Computed values

Crystal	Space group	Method	Atomic volume [Å^3/atom]	lab value
BaSnMoO6	P312	DFT (r2SCAN)	16	-
NbCo2	I4/mmm	r2SCAN+D3	13	NbCo2 (Fd-3m): volume = 12.95 Å³/atom (diffraction)
CoHfSnO6	P6322	r2SCAN+U+rVV10	11	-
Cu2TaO3	Cmcm	DFT (r2SCAN)	13	-
MnAl3Ge	Cmcm	DFT (r2SCAN)	17	-
CoGaNbO6	P312	r2SCAN+U	10	-
LaCuRe2O6	R32	hybrid DFT (HSE06)	12	-
Sr2AgHgSnSb	P3m1	r2SCAN+rVV10	29	-